DFT results

| Crystal | Symmetry | Method | Result | measured |
|---|---|---|---|---|
| V3SeI7 | P1 | r2SCAN+U+rVV10 | calculated least direct gap 0.64 eV; calculated band gap with spin-orbit coupling 0.32 eV | - |
| Rb3ThCl7 | Cm | HSE06 | calculated least direct gap 5.84 eV; calculated band gap with spin-orbit coupling 5.76 eV; calculated least direct gap with spin-orbit coupling 5.79 eV | - |
| K2NaGaO3 | Cmme | r2SCAN | calculated least direct gap 3.39 eV | - |
| K2PaU2S6 | C2/m | HSE06 | calculated least direct gap 0.84 eV | - |
| CsK2LaBr6 | R3 | HSE06 | calculated least direct gap 5.86 eV; calculated band gap with spin-orbit coupling 5.71 eV; calculated least direct gap with spin-orbit coupling 5.73 eV | - |
| PtCrSbO6 | P42nm | HSE06 | calculated least direct gap 2.93 eV; calculated band gap with spin-orbit coupling 2.89 eV | - |
| germanium oxide | C222_1 | HSE06 | calculated least direct gap 5.53 eV; calculated band gap with spin-orbit coupling 5.51 eV | GeO2 (amorphous): optical gap 5.63 eV; GeO2 (rutile, P42/mnm): band gap 4.6 eV |
| Ag2InGaSe4 | I-4 | HSE06 | calculated least direct gap 1.18 eV; calculated band gap with spin-orbit coupling 1.14 eV | AgGa0.5In0.5Se2 (alloy, I-42d): band gap 1.4 eV (optical transmission edge) |